LaAgSiS4 (Ama2): calculated and measured properties

Band gap
- calculated, r²SCAN+rVV10: 1.95 eV
- calculated, HSE: 2.64 eV
- experiment: 2.62 eV (powder, diffuse reflectance)